compound	space group	system	observed	method	remark	result
cubic SnNb₃	-	-	-	r2SCAN	the magnetic order is undecided	largest atomic moment 0.10 μB; magnetisation 0.08 T; size of the spin polarisation at Fermi level 19 %; lead of parallel spins over the best other order 2 meV per magnetic atom
NiLaSb	P6₃/mmc, no. 194	-	-	LDA	-	density 7.91 g/cm³; energy above competing phases -29 meV/atom; states at Fermi level 0.36 per eV per atom
ThNi2Al	Pmma	-	-	r2SCAN	-	bulk modulus 108 GPa
Ruddlesden-Popper MnSr₂O₄	-	-	volume = 12.80 Å³/atom (diffraction)	r2SCAN	-	volume 12.8 Å³ per atom
LiB₆C	Amm2, no. 38	-	-	r²SCAN+rVV10	-	volume 7.4 Å³ per atom
double perovskite InNaRb₂F₆	-	-	-	HSE06	-	calculated band gap 7.78 eV
Co₃NiCa₄Si₈O₂₄	P1, no. 1	-	-	HSE06	-	calculated band gap 4.75 eV
AlZnSbTe	P3m1, no. 156	-	-	r²SCAN+rVV10	-	bulk modulus 54 GPa
CrTeCl	P3m1, no. 156	-	-	r²SCAN+rVV10	-	formation energy -0.94 eV per atom
CaCuBi	P63/mmc	compare: mixture	-	RPBE against the same mixture relaxed again	-	energy in RPBE above the mixture of its competing phases 31 meV per atom
HfMoO4	P2/c	-	-	r²SCAN0	-	largest atomic moment 1.10 μB; magnetisation 0.00 T; lead of parallel spins over the best other order -1 meV per magnetic atom
Fe₅Si	P3̄m1, no. 164	(101̄2) slab	-	r2SCAN	-	surface energy 2.42 J/m²
Zn₂GeS₄	I4̄, no. 82	-	-	r2SCAN	-	magnetic moment 0.00 μB per atom
TmPt2B	P6222	-	-	r2SCAN	-	formation energy -1.12 eV per atom
CdAg₂SiO₄	I4̄, no. 82	-	-	AFQMC on the volume (with the RPA's size correction)	-	bulk modulus by AFQMC 100.6 GPa; volume by AFQMC 13.27 Å³ per atom; correction by AFQMC to the volume -0.2 %
Ca4Mg3H14	P-62m	-	-	HSE06	-	calculated least direct gap 4.29 eV